{"compound": "Lu3GaO6", "space_group": "R3", "system": "on the lattice of In3GaO6", "method": "r2SCAN", "remark": "doubtful", "hole effective mass (harmonic mean over directions) [m_e]": 2.463}
{"compound": "Li2TaVO6", "space_group": "R3", "system": "under uniaxial strain of +3% in the [0001] direction, other dimensions fixed", "method": "optB88-vdW", "hole effective mass (harmonic mean over directions) [m_e]": 1.912, "elastic strain energy [meV atom⁻¹]": 5.181, "axial stress under uniaxial loading (tensile positive) [GPa]": 6.143}
{"compound": "Cd8Se3Te5", "space_group": "Pm", "system": "Pm-type order, 33% pairs of dissimilar atoms", "method": "MACE-MPA-0 (machine-learned potential)", "formation energy per atom [eV atom⁻¹]": -0.53}
{"compound": "Hf2S3O", "space_group": "P21", "system": "biaxial ε∥ = -2.4%, (100) plane", "method": "PBE", "lattice constant a [angstrom]": 6.004, "unit-cell edge length b [angstrom]": 5.839, "unit-cell parameter c [angstrom]": 6.442, "calculated density [g/cm^3]": 6.933, "average nearest-neighbor distance [angstrom]": 2.290, "smallest first-neighbour distance of oxygen [angstrom]": 2.097}
{"compound": "Nb3Te4", "space_group": "P63/m", "method": "r2SCAN", "lattice constant a [angstrom]": 10.80, "unit-cell parameter c [angstrom]": 3.663, "calculated density [g/cm^3]": 7.078, "average nearest-neighbor distance [angstrom]": 2.804, "expt.": "a = 10.671, c = 3.647 Å (diffraction)"}
{"compound": "SnSi3O8", "space_group": "C2/m", "system": "biaxial ε∥ = -0.5%, (100) plane", "method": "PBE", "hole effective mass (harmonic mean over directions) [m_e]": 1.380, "elastic strain energy [meV atom⁻¹]": 0.738, "average in-plane stress (σxx + σyy)/2 (tensile > 0) [GPa]": -2.433}
{"compound": "VPtNi", "space_group": "C2/c", "system": "(001) plane strained biaxially by +2.4%, remaining dimensions unchanged", "method": "SevenNet-0 (machine-learned potential)", "elastic strain energy [meV atom⁻¹]": 20.52, "average in-plane stress (σxx + σyy)/2 (tensile > 0) [GPa]": 9.867}
{"compound": "HgCd4Te5", "space_group": "I-4", "method": "Stillinger-Weber (force field)", "remark": "without LO-TO splitting", "maximum zone-center phonon frequency (no LO-TO splitting) [cm-1]": 200}